DFT results

At the r²SCAN level, La6AsP3Se2 (C2) (+0.8% biaxial strain in the (100) plane) shows a lowest optical-branch frequency at the BZ center (negative for an imaginary mode) of 91.10 1/cm.
According to r²SCAN, intermetallic TiCo5 (Cmmm) (remark: doubtful) has a D_calc of 8.305 g/cm3, a mean NN distance of 2.443 Å, an a of 3.488 Å, a unit-cell edge length b of 10.99 Å, a c of 3.573 Å and an average of the 12 shortest interatomic distances from the Co site of 2.521 Å.
At the PBEsol+DMFT level, NaLiScMnSe4 (P2/m) shows a maximum long-time d-shell magnetic moment in the paramagnetic phase of 4.078 μ_B and a highest instantaneous on-site magnetic moment of the d electrons of 4.184 μ_B.
At the r²SCAN level, CuCoS2 (copper cobalt sulfide) (P21/m) shows an E_f of -0.4 eV atom⁻¹.
According to mBEEF, In2SiS (I-42d) has an E_f of -0.2 eV atom⁻¹.
According to HLE17, Sn3S5Se (P31m) has an electron band mass of 0.53 m_0.
According to LDA+SOC, Mo2SSeTe2 (Pm) has a density of electronic states g(E) within roughly 0.2 eV on either side of the Fermi level of 0.314 states/eV per atom.
According to r²SCAN, intermetallic CoAuCu (P3m1) (+3% biaxial strain in the (11-20) plane) has a lowest optical-branch frequency at the BZ center (negative for an imaginary mode) of 46.96 1/cm.
At the HSE06 level, Cd3HgS3Te (R3m) shows a lowest optical-branch frequency at the BZ center (negative for an imaginary mode) of 31.98 1/cm.
At the HSE06 level, Mg8SeTe7 (P3m1) shows a lowest optical-branch frequency at the BZ center (negative for an imaginary mode) of 18.99 1/cm.
At the rigid-ion Morse (force field) level, MgAl2SnO6 (magnesium aluminum tin oxide) (R3) shows a lowest optical-branch frequency at the BZ center (negative for an imaginary mode) of 217.2 1/cm.
According to HSE06, Mg2Al3GaO8 (magnesium aluminum gallium oxide) (Cm) has a max. Γ phonon freq. (computed cell) of 796.1 1/cm and a mixing enthalpy with respect to Cmcm MgAl2O4 and Cmcm MgGa2O4 of 5.461 meV/atom.
According to r²SCAN, CdMgSTe (Pmm2) (-2.25% biaxial strain in the (100) plane) has an E_strained − E_unstrained of 6.923 meV/atom and a mean biaxial stress (tension positive) of -1.692 GPa.
At the r²SCAN level, GaRhF6 (R-3) shows a volume per atom of 12 Å³/atom.
According to HSE06, SrCu2Sn2 (C2/m) (+1% uniaxial strain along [001]) has a volume per atom of 23 Å³/atom.
At the r²SCAN level, Cd2HgSeTe2 (Imm2) shows an E_f of -0.5 eV atom⁻¹.
In the lab, unstrained ScVO4 (I41/amd) shows an optical gap of 3.49 eV (77 K, lowest band of the luminescence excitation spectrum). According to GW (G0W0 from r2SCAN), scheelite-type ScVO4 (I41/a) (-1.5% biaxial strain in the (001) plane) has a calculated minimum direct energy gap of 4.147 eV.
At the PET-MAD-S 1.6 (machine-learned potential) level, La4Te2Se2H3F (Cm) shows an E_f of -2.0 eV atom⁻¹.
At the PET-OMat-S (machine-learned potential) level, intermetallic Ti4TaCo3 (P4/mmm) (+1.6% uniaxial strain along [110], other dimensions held) shows an E_strained − E_unstrained of 2.476 meV/atom and a longitudinal stress in uniaxial tension (+) or compression (−) of 3.417 GPa.
According to LDA, intermetallic NbCuZn (Cmcm) has an E_f of 0.0 eV atom⁻¹.
According to PBEsol, KLiCdSe2 (potassium lithium cadmium selenide) (I-4m2) has an electron band mass of 0.17 m_0.
According to HSE06, KBaSrLa3Ca6 (I4mm) has a density of electronic states g(E) within roughly 0.4 eV on either side of the Fermi level of 1.098 states/eV per atom and a mixing enthalpy with respect to I4mm Ba2SrLa3Ca6 and I4mm K2SrLa3Ca6 of 12.46 meV/atom.
According to SOGGA, Hg3ZnSeTe3 (Pmm2) has a volume per atom of 31 Å³/atom.
According to HSE06, Sn3InO (tin indium oxide) (Pm-3m) (-1% biaxial strain in the (001) plane) has a lowest optical-branch frequency at the BZ center (negative for an imaginary mode) of -218.3 1/cm.
According to LDA+SOC, Hg3ZnS3Se (P3m1) (remark: doubtful: it includes the strain energy of another functional's geometry) has an E_f of -0.3 eV atom⁻¹.
According to r²SCAN, La3NOS2 (C2/m) (+2.25% shear strain between [100] and [010]) has a mean NN distance of 2.506 Å, a shortest La nearest-neighbour distance of 2.262 Å and a maximum first-shell bond length around lanthanum of 2.486 Å.
Experimentally, ScPO4 (I41/amd) has an optical gap of 7.5 eV (powder, exciton peak in VUV luminescence excitation spectrum). According to PBEsol, ScPO4 (P21/c) has a calculated band gap of 3.1 eV.
According to BEEF-vdW, HfReSi (hafnium rhenium silicide) (P-62m) has an E_f of -0.8 eV atom⁻¹.
According to PBEsol, LuSb2O4Cl (P4/mmm) (remark: doubtful) has a static dielectric constant ε0 of 33.
According to PET-MAD-S 1.6 (machine-learned potential), TaNbAs2P2 (P-1) has an E_f of -0.7 eV atom⁻¹.
According to PBEsol, KAuF4 (potassium gold fluoride) (I4/mcm) has a lowest optical-branch frequency at the BZ center (negative for an imaginary mode) of 48.26 1/cm.
According to PBEsol, Ca3STe2 (P-3m1) has a volume per atom of 28 Å³/atom.